formula; symmetry; case; method; remark; result; experiment
Mn2Fe9Co; P-6m2; -; PET-OMat-S (machine-learned potential); -; lowest Γ-point phonon frequency excluding acoustic modes (imaginary reported as negative) 48.67 cm⁻¹; -
Co5Si; Cmmm; no spin; AM05; doubtful: it includes the strain energy of another functional's geometry; energy relative to the ferromagnetically initialized state 26.75 meV per Co atom; -
InSiS3; P-31m; +1% uniaxial strain along [1-100]; DD-r2SCANH; -; calculated minimum direct band gap 3.266 eV; -
TaV7; I4/mmm; at 8 GPa; DFT (PBEsol); -; DOS within ~0.2 eV of E_F 1.621 states/eV per atom; -
LiTi2C; R-3m; -; MS0; -; magnetic moment 0.2 μB/atom; -
As4GeS8; F-43m; at 4.5 GPa; DFT (PBEsol); -; calculated band gap 0.5 eV; -
TiVHf2S8; P-3m1; -; HSE06+D3(BJ); -; maximum atom-resolved spin moment 1.145 Bohr magnetons; -
Hf4AuCuC2; P-6m2; -; TM; -; mean atomic volume 16 Å3/atom; -
ferric arsenate; I41/a; at 6 GPa; r2SCAN+rVV10; -; maximum atom-resolved spin moment 4.098 Bohr magnetons; FeAsO4 (P21/c) at ambient pressure: ordered moment 4.01 μB (for Fe, 4.2 K, time-of-flight neutron powder diffraction)
InPbSb; R3m; -; HSE06 hybrid DFT; doubtful: it includes the strain energy of another functional's geometry; formation energy per atom 0.0 eV atom⁻¹; -
UNi2B2C; I4/mmm; +2.25% uniaxial strain along [110], other dimensions held; r2SCAN meta-GGA; -; "DOS within ~0.4 eV of E_F 0.773 states/eV per atom; maximum atom-resolved spin moment 1.797 Bohr magnetons"; -
Rh2O3(II)-type indium(III) oxide; -; +2.4% shear strain between [001] and [010]; DFT-LDA; -; "E_strained − E_unstrained 1.283 meV/atom; shear component of the stress tensor 1.403 GPa"; -
RuGa2Al6; P-62m; -; DFT (PBEsol); -; "C33 130.5 GPa; C44 48.19 GPa; Poisson's ratio (Hill) 0.274; longitudinal acoustic velocity (polycrystalline average) 5.987 km s⁻¹; speed of sound (shear waves, polycrystal) 3.343 km s⁻¹; Debye temperature from elastic constants 441.3 K"; -
U3O8; P-62m; started as Amm2; HSE12s; -; magnetic moment 0.2 μB/atom; -
Cr7Ga; I4/mmm; -; MACE-MPA-0 (machine-learned potential); -; bulk modulus B 191 GPa; -
TaSiGe; P3112; -2.4% uniaxial strain along [0001]; r2SCAN meta-GGA; -; average Poisson strain 0.480 %; -
KLi2AcBi2; P-3m1; -; HSE12s; -; calculated band gap 1.0 eV; -
SnCd2STe2; C2/m; -; r2SCAN meta-GGA; -; "density 6.470 g cm⁻³; avg. NN distance r_NN 2.876 Å; a 7.351 Å; b lattice parameter 12.76 Å; unit-cell edge length c 7.346 Å; cell angle beta (conventional cell) 109.9 °"; -
Hf2TiBi; Cmcm; -; DFT (PBEsol); -; "a 4.208 Å; b lattice parameter 19.57 Å; unit-cell edge length c 4.232 Å; density 11.70 g cm⁻³; avg. NN distance r_NN 2.908 Å"; -
TaHf2Se6; C2/m; -; rVV10; -; DOS within ~0.2 eV of E_F 0.342 states/eV per atom; -
C6H2Ga2Cl2O4; P-1; +1.6% uniaxial strain along [100]; r2SCAN meta-GGA; -; calculated band gap 1.5 eV; -
ZnMn2TiO6; R3; -; r2SCAN meta-GGA; -; formation energy per atom -2.4 eV atom⁻¹; -
V3Cr3Ge2; R32; -; r2SCAN-L; doubtful: it includes the strain energy of another functional's geometry; formation energy per atom -0.2 eV atom⁻¹; -
BaInAlF6; P312; -; PET-MAD-S 1.6 (machine-learned potential); -; formation energy per atom -3.4 eV atom⁻¹; -